According to GGA-PBE, rock-salt hafnium nitride in Fm-3m, No. 225 has a density of states within about 0.2 eV of the Fermi energy of 0.308 states/eV per atom and an average vF of 10.70 10⁵ m/s.
According to GFN1-xTB (tight binding), Ge3Si in R-3m, No. 166 has a V/N of 23.7 Å3/atom.
According to DFT-LDA, LaO2STi in P4/mmm, No. 123 (at 2 GPa) has a calculated band gap of 0.00 eV.
According to GGA-PBE, rhombohedral lanthanum ferrite in R-3c, No. 167 (spins ferromagnetic) has an enthalpy of formation of -2.35 eV atom⁻¹. As measured, LaFeO3 (Pnma) has a formation enthalpy of -1351 kJ/mol (compiled experimental thermochemistry).
According to r²SCAN, Bi2Se in P-3m1, No. 164 (+1% biaxial strain in the (10-10) plane) has a V/N of 32.0 Å3/atom.
At the GGA-PBEsol level, MnS2 in Pnnm (+0.75% uniaxial strain along [100]) shows a maximum first-shell bond length around sulfur of 2.336 Å and an average lateral strain of -0.191 %.
At the PBE+U level, GdCo2Sn4 in Pnma shows a largest local spin magnetic moment μ_spin of 6.920 μ_B.
At the GGA-PBE level, AgCuBr2 in P3m1 shows a V/N of 27.0 Å3/atom.
According to GGA-PBEsol, Au in Fm-3m (-1.6% uniaxial strain along [001]) has a V/N of 17.0 Å3/atom. In experiments on unstrained Au (Fm-3m), the volume is 16.96 Å³/atom (diffraction).
According to DFT-LDA, Cu3Mg2Zn in R-3m, No. 166 (remark: doubtful: it includes the strain energy of another functional's geometry) has an enthalpy of formation of -0.16 eV atom⁻¹.
At the DFT-LDA level, NbGe2 in I4/mmm (on the lattice of NbSi2) shows a density of states within about 0.2 eV of the Fermi energy of 0.294 states/eV per atom and an average vF of 7.082 10⁵ m/s.
According to GGA-PBE, ReSe4W in P-6m2, No. 187 has a density of states within about 0.2 eV of the Fermi energy of 0.555 states/eV per atom.
At the r²SCAN level, Ba2Cu3LuO6 in P4/mmm, No. 123 (-2% biaxial strain in the (110) plane) shows a V/N of 14.1 Å3/atom. Experiment gives unstrained Ba2Cu3LuO6 (P4/mmm) a volume of 14.55 Å³/atom (diffraction).
At the PBE+D3(BJ) level, CO8Si3 in Cmmm, No. 65 shows a hole eff. mass (directional harmonic avg.) of 1.418 m0.
At the PET-OMat-S (machine-learned potential) level, CdZnSSe in P3m1 (-1.6% uniaxial strain along [0001]) (remark: without LO-TO splitting) shows a highest-frequency Γ mode without LO–TO splitting of 268 cm-1.
At the GGA-PBE level, CuAu-I AlAs2Ga (-1.5% biaxial strain in the (001) plane, other dimensions held) shows a hole eff. mass (directional harmonic avg.) of 0.153 m0, a strain energy of 5.273 meV/atom and a half-trace of the in-plane stress tensor (compression negative) of -2.374 GPa.
At the LAK level, silicon carbide (SiC) in P-6m2, No. 187 (+1% uniaxial strain along [1-100]) shows a calculated band gap of 2.23 eV. As measured, unstrained SiC (hexagonal, P63mc) has a band gap of 3.26 eV.
According to MACE-MPA-0 (machine-learned potential), BaHfO6SnZr in I-4, No. 82 has an enthalpy of formation of -3.00 eV atom⁻¹.
At the r²SCAN level, NiVO3 in Cmcm shows a V/N of 13.6 Å3/atom.
According to MACE-MPA-0 (machine-learned potential), As5In6P in P3m1, No. 156 has a V/N of 29.2 Å3/atom.
According to GGA-PBEsol, AsCuMn2Se4 in Cm, No. 8 (+2% biaxial strain in the (001) plane) has a largest local spin magnetic moment μ_spin of 3.913 μ_B, a strain energy of 3.159 meV/atom and a half-trace of the in-plane stress tensor (compression negative) of 1.187 GPa.
According to PBE+D3(BJ), Mo4S5Se3 in Pm (Pm order with 25% unlike pairs) has a density of 5.952 g/cm³, a mean NN distance of 2.431 Å, a lattice constant a of 5.531 Å, a b lattice parameter of 3.195 Å, a lattice parameter c of 12.33 Å and a conventional unit cell angle β of 90.01 °.
At the GGA-PBE level, AlGa2InO6 in R3, No. 146 (+2% uniaxial strain along [1-100]) shows an electron effective mass m* of 0.23 m0.
According to revPBE+D3(BJ), ClLi4P in R-3m, No. 166 has a calculated Eg^dir of 0.942 eV.